H2Te2O3F4 (Fdd2): calculated and measured properties

### Volume
| source | value | notes |
|---|---|---|
| r2SCAN+rVV10 | 12.69 Å³/atom | calculated |
| expt. | 13.17 Å³/atom | diffraction |
| expt. | 13.14 Å³/atom | diffraction |